Computed values

We ran r²SCAN on Zr substituting for Ti in TiTaRu2 (P4/mmm) (1 in 8) and found that its substitution energy is 0.51 eV. We ran PET-OMAD-S (machine-learned potential) on α-tungsten monoboride and found that its cell volume per atom is 10.3 Å³/atom. In experiments on it, the volume is 10.27 Å³/atom (diffraction). We ran GGA-PBE on the (001) surface of MnAu2 (I4/mmm) (8.6 Å film) and found that its DOS within ~0.2 eV of EF is 0.590 states/eV per atom, its spin polarisation in the vicinity of the Fermi level is -37.13 % and its highest spin moment of any atom is 3.952 μ_B. We ran revPBE on 2H-gallium monophosphide (10-10) (film thickness 13.5 Å) (remark: doubtful: it includes the strain energy of another functional's geometry) and found that its surface formation energy is 0.60 J/m2. Experimentally, GaP (F-43m) has a surface energy of 1.5 J/m² (single crystal, (110) face, indentation bend fracture). We ran MACE-MPA-0 (machine-learned potential) on ZrSi2-type hafnium disilicide (001) (film thickness 5.5 Å) and found that its surface formation energy is 1.87 J/m2. When Al1 N2 Sc1 (010) (Pna2_1) (film thickness 3.4 Å) is calculated with r²SCAN, the conduction band minimum below the vacuum level is 1.97 eV. When As1 In3 P1 Sb1 (P3m1) is calculated with PET-MAD-S 1.6+D3(BJ) (machine-learned potential) (remark: without LO-TO splitting), the maximum zone-center phonon frequency (no LO-TO splitting) is 306 cm-1. We ran GGA-PBEsol on zirconium monotelluride (P-6m2) and found that its DOS within ~0.4 eV of EF is 0.257 states/eV per atom. We ran PET-OMat-S (machine-learned potential) on Cr1 Hf1 N3 Ti1 (I4mm) and found that its E_f is -1.34 eV/atom. When a neutral Sr self-interstitial in Al2 Si2 Sr1 (P-3m1) (30-atom cell, chemical potentials of the pure elements) is calculated with GGA-PBEsol, the E_form is 1.69 eV. We ran r²SCAN on Mo1 S8 W3 (Pmm2) and found that its calculated largest eigenvalue gap in the neighborhood of the Fermi level is 0.912 eV and its calculated occupied-unoccupied gap is 0.912 eV. When Mo0.25W0.75S2 (alloy, P63/mmc) is measured, the optical gap is 1.9 eV (1 layer, reflectance contrast at room temperature). We ran r²SCAN on a 2D sheet of Ge1 In2 Te4 and found that its a is 4.254 Å and its out-of-plane distance between the outermost atoms is 10.37 Å.